Calculated properties

- CaO2 (space group C2/c, #15): hybrid DFT (HSE06) calculated band gap 5.32 eV
- SiS2 (space group P4/nmm, #129): hybrid DFT (HSE06) calculated band gap 4.05 eV
- Na2Li2BaBi2 (space group R-3m, #166): HSE06+D3 calculated band gap 0.99 eV
- CdSiO3 (space group C2/c): hybrid DFT (HSE06) calculated band gap 4.46 eV; vs experiment: CdSiO3 (P21/c): band gap = 5.1 eV (powder, 10 K, synchrotron UV-VUV luminescence excitation edge)
- CdZnTeSe (space group R3m): hybrid DFT (HSE06) calculated band gap 1.60 eV
- Ba2LaTaO6 (space group P21/c, #14): hybrid DFT (HSE06) calculated band gap 5.12 eV
- NaLaSn2(P2S6)2 (space group P1, #1): hybrid DFT (HSE06) calculated band gap 3.03 eV
- Ba3TeO6 (space group Cc): an optimally tuned hybrid with spin-orbit coupling calculated band gap 5.94 eV
- SrPo3 (space group C2/m, #12): DFT (r2SCAN) calculated band gap 0.00 eV
- Y3ScO6 (space group R-3, #148): r2SCAN0 calculated band gap 7.32 eV
- Zn4Be13S16 (space group C2, #5): DFT (r2SCAN) calculated band gap 2.30 eV
- K4ZnSeS2 (space group P-1, #2): hybrid DFT (HSE06) calculated band gap 2.85 eV
- CaYB3O7 (space group Cmm2, #35): DD-r2SCANH with spin-orbit coupling calculated band gap 9.03 eV
- CuFeSe2 (space group P-4m2): HSEsol calculated band gap 1.27 eV
- MoOF4 (space group P4/n): G0W0 with spin-orbit coupling calculated band gap 7.30 eV
- YS2 (space group C2/m): hybrid DFT (HSE06) calculated band gap 2.87 eV